DFT results

Formula, Symmetry, experimental value, Theory, Mean atomic volume [Å³/atom]
InTi₂C MAX phase, -, -, DFT (r2SCAN), 15.0
ZrHf₃N₂, No. 12, -, DFT (r2SCAN), 15.7
Zr₅Sb₄, No. 87, -, DFT (r2SCAN), 27.1
K3Cu3As2, R-3m, -, r2SCAN+rVV10, 23.8
B19 IrW, No. 51, volume = 14.78 Å³/atom (diffraction), DFT (r2SCAN), 14.9
GaSmTe₂, No. 11, -, DFT (r2SCAN), 28.0
MoTaCa₂O₆, No. 14, -, hybrid DFT (HSE06), 12.2
Hg₃Rh₂Sc₃, No. 189, -, DFT (r2SCAN), 19.2